Mg2PtO4 (Imma) by G0W0 from r2SCAN => least direct gap by G0W0 from r2SCAN 3.53 eV, excess of the least direct gap over the band gap by G0W0 from r2SCAN 0.08 eV
RhBO3 (P6322) by G0W0 from r2SCAN => least direct gap by G0W0 from r2SCAN 2.53 eV, excess of the least direct gap over the band gap by G0W0 from r2SCAN 0.01 eV
KSb(PO4)2 (R-3), start: r²SCAN by G0W0 from r2SCAN => least direct gap by G0W0 from r2SCAN 6.95 eV, excess of the least direct gap over the band gap by G0W0 from r2SCAN 0.17 eV
KNbO2 (P6_3/mmc), start: r²SCAN by G0W0 from r2SCAN => least direct gap by G0W0 from r2SCAN 2.28 eV, excess of the least direct gap over the band gap by G0W0 from r2SCAN 0.36 eV
NaAuF2 (R-3m), start: r²SCAN by G0W0 from r2SCAN => least direct gap by G0W0 from r2SCAN 4.86 eV, excess of the least direct gap over the band gap by G0W0 from r2SCAN 1.31 eV
Li2Sn2Te3 (R-3m), start: r²SCAN by G0W0 from r2SCAN => least direct gap by G0W0 from r2SCAN 1.18 eV, excess of the least direct gap over the band gap by G0W0 from r2SCAN 0.00 eV
rhombohedral lanthanum aluminium oxide by G0W0 from r2SCAN => least direct gap by G0W0 from r2SCAN 6.14 eV, excess of the least direct gap over the band gap by G0W0 from r2SCAN 0.11 eV; vs expt.: band gap 5.6 eV (perovskite)
3R-AgScO2 by G0W0 from r2SCAN => least direct gap by G0W0 from r2SCAN 4.35 eV, excess of the least direct gap over the band gap by G0W0 from r2SCAN 0.65 eV
NaZnP (P4/nmm) by G0W0 from r2SCAN => least direct gap by G0W0 from r2SCAN 1.98 eV, excess of the least direct gap over the band gap by G0W0 from r2SCAN 0.00 eV
NaNb2O4Br3 (Cmm2), start: r²SCAN by G0W0 from r2SCAN => least direct gap by G0W0 from r2SCAN 3.10 eV, excess of the least direct gap over the band gap by G0W0 from r2SCAN 0.05 eV
RbAlTiO4 (Cm) by G0W0 from r2SCAN => least direct gap by G0W0 from r2SCAN 7.01 eV, excess of the least direct gap over the band gap by G0W0 from r2SCAN 0.03 eV
GeTe (I4mm), start: r²SCAN by G0W0 from r2SCAN => least direct gap by G0W0 from r2SCAN 0.73 eV, excess of the least direct gap over the band gap by G0W0 from r2SCAN 0.20 eV
BaGa2SnSe6 (P1) by G0W0 from r2SCAN => least direct gap by G0W0 from r2SCAN 2.92 eV, excess of the least direct gap over the band gap by G0W0 from r2SCAN 0.00 eV; vs expt.: BaGa2SnSe6 (trigonal, R3): band gap 1.95 eV
CaLa4ON4 (R3m) by G0W0 from r2SCAN => least direct gap by G0W0 from r2SCAN 1.98 eV, excess of the least direct gap over the band gap by G0W0 from r2SCAN 0.00 eV
lucabindiite (KAs4O6Cl), start: r²SCAN by G0W0 from r2SCAN => least direct gap by G0W0 from r2SCAN 5.71 eV, excess of the least direct gap over the band gap by G0W0 from r2SCAN 0.00 eV
BiSbTeS2 (R3m), start: r²SCAN by G0W0 from r2SCAN => least direct gap by G0W0 from r2SCAN 1.14 eV, excess of the least direct gap over the band gap by G0W0 from r2SCAN 0.00 eV
PbLaO2Br (Cmcm), start: r²SCAN by G0W0 from r2SCAN => least direct gap by G0W0 from r2SCAN 5.21 eV, excess of the least direct gap over the band gap by G0W0 from r2SCAN 0.76 eV
Cs2TeI2Cl4 (I4/mmm), start: r²SCAN by G0W0 from r2SCAN => least direct gap by G0W0 from r2SCAN 3.22 eV, excess of the least direct gap over the band gap by G0W0 from r2SCAN 0.26 eV
Na3H3Se2S (P3m1), start: r²SCAN by G0W0 from r2SCAN => least direct gap by G0W0 from r2SCAN 5.07 eV, excess of the least direct gap over the band gap by G0W0 from r2SCAN 0.00 eV
MgGaCl3 (R3m) by G0W0 from r2SCAN => least direct gap by G0W0 from r2SCAN 6.48 eV, excess of the least direct gap over the band gap by G0W0 from r2SCAN 0.00 eV
KGeP (P6_3mc), start: r²SCAN by G0W0 from r2SCAN => least direct gap by G0W0 from r2SCAN 1.83 eV, excess of the least direct gap over the band gap by G0W0 from r2SCAN 0.17 eV
zinc telluride by G0W0 from r2SCAN => least direct gap by G0W0 from r2SCAN 2.55 eV, excess of the least direct gap over the band gap by G0W0 from r2SCAN 0.00 eV; vs expt.: band gap 2.39 eV (2 K)
LiGe2As3 (Cc), start: r²SCAN by G0W0 from r2SCAN => least direct gap by G0W0 from r2SCAN 1.10 eV, excess of the least direct gap over the band gap by G0W0 from r2SCAN 0.23 eV
CsLi2Cl3 (I4/mmm), start: r²SCAN by G0W0 from r2SCAN => least direct gap by G0W0 from r2SCAN 8.88 eV, excess of the least direct gap over the band gap by G0W0 from r2SCAN 0.26 eV